TiSiC<sub>2</sub> (P6<sub>3</sub>mc) by GGA-PBEsol (remark: doubtful) => total (electronic + ionic) dielectric constant 24.4
GaAl<sub>2</sub>InAs<sub>2</sub>Sb<sub>2</sub> (Pm) by mBJ => average electron effective mass 0.13 m_0
Ti2N2O (Cmc21), (010) surface, 12.0 Å film by MACE-MPA-0+D3(BJ) (machine-learned potential) => surface energy σ 1.48 J m⁻²
SnTiSe<sub>4</sub> (P2<sub>1</sub>/m) by DFT-LDA (remark: doubtful: it includes the strain energy of another functional's geometry) => ΔH<sub>f</sub> -0.69 eV/atom
ilmenite-type lithium niobate (R-3) by r2SCAN+D3(BJ) => mean atomic volume 10.9 Å³ per atom; vs experiment: volume = 11.26 Å³/atom (diffraction)
skippenite (Bi<sub>2</sub>Se<sub>2</sub>Te), isolated sheet, thickness 1 layer by PBE+D3(BJ) => average nearest-neighbor distance ⟨d<sub>NN</sub>⟩ 2.940 Å, out-of-plane distance between the outermost atoms 7.322 Å, a 4.197 Å
AlGa<sub>2</sub>InP<sub>3</sub>Sb (Pm) by GGA-PBEsol => mean atomic volume 23.4 Å³ per atom
AlB<sub>2</sub>P<sub>3</sub> (Cmc2<sub>1</sub>), (110) slab, 10.3 Å thick by DFT-LDA => ionization potential (IP) 5.36 eV
Al<sub>2</sub>NiRu (P4/mmm), neutral point defect V<sub>Ni</sub>, relative to the pure elements, supercell of 32 atoms by r2SCAN meta-GGA => ΔE<sub>f</sub> 1.43 eV
HgIn (R-3m), Zn substituting for In, under +2.4% of biaxial strain in the (0001) plane, 1 in 16 by GGA-PBEsol => density of states within about 0.4 eV of the Fermi energy 0.419 states/eV per atom
Al<sub>2</sub>GaAs<sub>2</sub>P (P3m1), (11-20) slab, 5.9 Å thick by GGA-PBEsol => ionization potential (IP) 5.37 eV
ScB<sub>2</sub>N<sub>3</sub> (C2/m), (100) slab, 10.9 Å thick by GGA-PBE => surface energy σ 0.25 J m⁻²
Nb<sub>2</sub>SrBaO<sub>6</sub> (P4/mmm), neutral point defect V<sub>O</sub> (site 2 of 3), relative to the pure elements, supercell of 30 atoms by r2SCAN meta-GGA (remark: doubtful: it includes the strain energy of another functional's geometry) => ΔE<sub>f</sub> 6.11 eV
Ga<sub>2</sub>Sc<sub>2</sub>Li (P4/mbm), point defect Y<sub>Sc</sub>, 1/12 substitution by GGA-PBE => a 6.905 Å, c 4.153 Å, avg. dopant–NN distance (15 neighbors) 3.277 Å, atomic volume change ΔΩ/Ω<sub>0</sub> 1.497 %
Cs<sub>2</sub>O (cesium oxide), (11-20) surface slab, thickness ≈ 8 Å, Rb substituted for the outermost Cs by r2SCAN meta-GGA => ionization potential (IP) 1.68 eV
Co<sub>2</sub>Si (dicobalt silicide) (Pnma) by GGA-PBEsol => a 4.806 Å, cell parameter along the b axis 3.672 Å, c 6.970 Å, density 7.883 g/cm^3, average nearest-neighbor distance ⟨d<sub>NN</sub>⟩ 2.281 Å, shortest nearest-neighbor distance 2.269 Å; vs experiment: a = 4.918, b = 3.738, c = 7.109 Å (diffraction, on the paper's own axes), density = 7.46 g/cm³ (X-ray)
Sb3GaSe4Te2 (Cm) by r2SCAN+D4 => ΔH<sub>f</sub> -0.26 eV/atom
stishovite (silica), (001) slab, 6.7 Å thick by GGA-PBE => surface energy σ 2.73 J m⁻²; vs experiment: SiO2 (amorphous, fused silica): mean surface energy = 0.3 J/m² (approximate, solid-vapour)
B2 KCl (Pm-3m), (110) surface, 16.3 Å film by r2SCAN meta-GGA => ionization potential (IP) 5.85 eV; vs experiment: KCl (Fm-3m): ionisation energy = 8.72 eV (photoelectric threshold)
LaBr<sub>2</sub>Cl (Pm), point defect Ca<sub>La</sub> (next to 7 Br and 2 Cl), dopant: Ca, 25% by r2SCAN+D3(BJ)-ATM => total spin moment per cell 1 μ_B, maximum local spin moment 0.312 μ_B
SrCl2 (Pnnm), (010) surface, 13.3 Å film by r2SCAN+D3(BJ) => theoretical VBM–CBM gap 5.78 eV; vs experiment: bulk SrCl2 (Fm-3m): band gap = 7.5 eV (Cl K and L2)
In<sub>2</sub>Te<sub>5</sub> (diindium pentatelluride) (I4/m), (100) slab, 8.0 Å thick by GGA-PBEsol => electron affinity (EA) 4.14 eV
Ti2CoNiSi2 (Pmn21) by PET-OMat-S (machine-learned potential) => lowest optical phonon frequency at Γ (imaginary shown as negative) 139.8 1/cm
GeSb2Te4, neutral Te vacancy (next to 3 Ge and 3 Sb) in a sheet, 28-atom cell by GGA-PBEsol (remark: doubtful) => ionization potential (IP) 4.50 eV